DFT-r2SCAN run on LuScTl2Se4 (#10) finished: computed Eg (direct) = 1.139 eV
DFT-HSE06 run on Rb2TeO4 (#139) finished: computed Eg (direct) = 3.482 eV, hole effective mass (harmonic mean over directions) = 2.526 mₑ
DFT-HSE06 run on PbHg3Se3Te (#25) finished: computed Eg (direct) = 1.493 eV
SCAN run on C22H4F8O2 (#2), pressure: 2 GPa finished: computed Eg (direct) = 2.009 eV
DFT-HSE06 run on Na2O (#227) finished: computed Eg (direct) = 2.368 eV
DFT-HSE06 run on CsInBiH (#156), +2% (0001) biaxial strain (remark: doubtful) finished: computed Eg (direct) = 0.372 eV
PBEsol+D3(BJ) run on ZnTe (#186), -1% (0001) biaxial strain finished: computed Eg (direct) = 1.207 eV; vs lab value: unstrained ZnTe (F-43m): band gap = 2.3 eV (300 K)
PBE0 run on ZnWO4 (#88) finished: computed Eg (direct) = 4.336 eV
B1WC run on N (#4), pressure: 2 GPa finished: computed Eg (direct) = 8.761 eV; vs lab value: N2 (Pa-3): optical gap = 8.5 eV (film, 6 K, VUV absorption)
DD-RSH-CAM run on CsTlCu2Cl4 (I222) finished: computed Eg (direct) = 6.083 eV
DD-r2SCANH run on SrZrSO6 (P312) finished: computed Eg (direct) = 5.335 eV
HLE17 run on CsNa2TaSe3O (#8) finished: computed Eg (direct) = 2.702 eV
vdW-DF run on CaSbAsO6 (P312) finished: computed Eg (direct) = 3.688 eV
DFT-HSE06 run on zircon-type LaVO4, under uniaxial strain of -1% in the [100] direction finished: computed Eg (direct) = 4.573 eV
PBE0@PBE run on KAsHf2O6 (#38), pressure: 9 GPa finished: computed Eg (direct) = 6.107 eV
DFT-HSE06 run on Cs2Li2ZrSe4 (#21) finished: computed Eg (direct) = 3.551 eV
DD-RSH-CAM run on Cu2CdHfSe4 (#121), under uniaxial strain of +0.5% in the [001] direction finished: computed Eg (direct) = 2.459 eV
DFT-HSE06 run on ZnGa2SSe3 (#1) finished: computed Eg (direct) = 2.689 eV, hole effective mass (harmonic mean over directions) = 0.395 mₑ
DD-r2SCANH run on C16H6S6 (#15), pressure: 0.5 GPa finished: computed Eg (direct) = 2.850 eV
HSE06+D3(BJ) run on C2I4O2Pt2 (#15), -1.5% (001) biaxial strain finished: computed Eg (direct) = 2.622 eV
DD-r2SCANH run on C6H6N2O2Te (#2) finished: computed Eg (direct) = 4.239 eV
DFT-HSE06 run on K4Cu2AsSb (Amm2) finished: computed Eg (direct) = 1.903 eV, hole effective mass (harmonic mean over directions) = 1.416 mₑ
DFT-HSE06 run on InGa2AlSb4 (#111) finished: computed Eg (direct) = 0.827 eV, elastic stiffness constant C44 = 39.73 GPa, Voigt-Reuss-Hill Poisson ratio ν_VRH = 0.253, Vickers hardness (empirical model) = 4.742 GPa, longitudinal wave velocity of the polycrystalline aggregate = 4.261 km s⁻¹, transverse elastic wave velocity in the polycrystal = 2.449 km s⁻¹
B3LYP run on zinc blende InN, pressure: 10 GPa finished: computed Eg (direct) = 1.063 eV; vs lab value: InN (zincblende, F-43m) at ambient pressure: band gap = 0.61 eV (direct)